Computed values

| Formula | Space group | Case | Theory | Remark | Result | measured |
|---|---|---|---|---|---|---|
| molybdenum nickel boride MoNiB2 | - | (001) surface slab, thickness: approx. 13 Å, indexing: ordered cell, substitution: Ir for outermost Ni | HSE12 | - | mean density of states in a window of roughly ±0.2 eV centred on E_F 0.245 states/eV per atom | - |
| WSTe | F-43m, #216 | (0 0 1) surface, 5.1-Å-thick slab | HSE06 hybrid DFT | doubtful: it includes the strain energy of another functional's geometry | surface formation energy 0.41 J/m^2 | - |
| WRuCu2 | P4/mmm | - | HSE06 hybrid DFT | - | mean density of states in a window of roughly ±0.4 eV centred on E_F 0.499 states/eV per atom; Hill-averaged shear modulus G_H 63.67 GPa; VRH-averaged elastic modulus E 175.0 GPa; elastic stiffness coefficient c11 323.7 GPa; elastic stiffness coefficient c12 284.6 GPa; elastic stiffness coefficient c13 168.4 GPa | - |
| Hf3Zr2S6Te4 | P1, #1 | neutral tellurium antisite on the sulfur site (site 6 of 6), relative to the pure elements, supercell of 30 atoms | rVV10 | doubtful: it relaxed to a cell whose proportions differ from the given one's by over 8% | defect formation energy 1.32 eV | - |
| Mo-Mn-Ru compound Mo3MnRu2 | P4/mmm, #123 | - | DFT (PBEsol) | - | mean atomic volume 13.9 Å3/atom | - |
| Zr-Zn-In compound Zr3ZnIn2 | P4/mmm, #123 | (1 1 0) surface, 4.4-Å-thick slab | DFT (PBEsol) | - | work function 3.84 eV | - |
| Sr2HfS4 | Pbam | (100) surface, 10.9 Å film | HSE06 hybrid DFT | - | ionization potential 5.70 eV | - |
| NdRu2Ge2 | I4/mmm | (100) surface, 4.2 Å film | r²SCAN+rVV10 | - | mean density of states in a window of roughly ±0.2 eV centred on E_F 1.030 states/eV per atom | - |
| Sb4Te3 | R-3m, #166 | silver at the antimony position (3-fold site), 1-in-16 replacement | TM | doubtful: it includes the strain energy of another functional's geometry | energy of substitution 0.99 eV | - |
| Ga3N2P | Imm2, #44 | (1 0 0) surface, 6.8-Å-thick slab | r2SCAN meta-GGA | - | theoretical band-gap energy 1.90 eV | - |
| ScZrRh2 | Fm-3m | In substituting for Zr, 1 in 8 | r2SCAN meta-GGA | doubtful: the average over energy may be far from the value at the Fermi level itself, and can even change the other way | mean density of states in a window of roughly ±0.4 eV centred on E_F 0.681 states/eV per atom | - |
| MgHfCuZn | F-43m | (110) surface, 6.7 Å film | DFT (PBEsol) | - | surface formation energy 1.65 J/m^2 | - |
| scandium iridium oxide Sc3IrO | Cmcm, #63 | selenium at the oxygen position, 1-in-6 replacement | HISS | - | mean density of states in a window of roughly ±0.4 eV centred on E_F 0.448 states/eV per atom | - |
| KAg2FeV2O8 | P-3, #147 | - | BEEF-vdW | not the ground state | maximum site-projected spin moment 3.953 Bohr magnetons | ordered moment 3 μB (for Fe, 1.5 K, neutron powder diffraction) |
| chromium cobalt gallium sulfide Cr4CoGaS8 | F-43m, #216 | - | MS0 | - | maximum site-projected spin moment 2.852 Bohr magnetons | - |
| Li4HfTi3Rh4Pb4 | P-43m, #215 | - | HSE06 hybrid DFT | - | mean atomic volume 16.1 Å3/atom | - |
| Rh-Ag-Zn compound RhAg3Zn4 | P4/mmm, #123 | (1 1 0) surface, 4.3-Å-thick slab | HSE06 hybrid DFT | - | work function 4.29 eV | - |
| Co-Pt-Ni compound Co4Pt3Ni | Immm, #71 | (0 1 0) surface, 7.5-Å-thick slab | DFT (PBEsol) | - | net spin moment 1.18 μB/atom | - |
| NbMoSi2C4 | P3m1, #156 | indium at the molybdenum position, 1-in-4 replacement | HSE06 hybrid DFT | doubtful: the average over energy may be far from the value at the Fermi level itself, and can even change the other way | mean density of states in a window of roughly ±0.4 eV centred on E_F 0.293 states/eV per atom | - |
| ordered GaP0.4Sb0.6 | Imm2, #44 | - | r²SCAN+D3(BJ)-ATM | - | heat of formation -0.29 eV atom⁻¹ | - |
| Mg2La3In4 | C2/m | - | DFT (PBEsol) | - | mean density of states in a window of roughly ±0.2 eV centred on E_F 0.729 states/eV per atom; Hill-averaged shear modulus G_H 33.76 GPa; VRH-averaged elastic modulus E 82.43 GPa; isotropic Poisson ratio (VRH) 0.221; longitudinal wave speed c_L in a polycrystal 3.891 km s⁻¹; aggregate shear-wave velocity V_S 2.330 km s⁻¹ | - |
| tetragonal scheelite BiVO4 | - | phosphorus at the bismuth position, 1-in-4 replacement | OFR2 | doubtful: it includes the strain energy of another functional's geometry | energy of substitution 1.35 eV | - |
| Ca2CrNbO6 | P21/c | (010) surface, 5.5 Å film | r2SCAN meta-GGA | not the ground state | net spin moment 0.30 μB/atom | - |
| Sc3TeSe | P21/m, #11 | (0 1 0) surface, 3.9-Å-thick slab | DFT (PBEsol) | - | mean density of states in a window of roughly ±0.2 eV centred on E_F 1.161 states/eV per atom | - |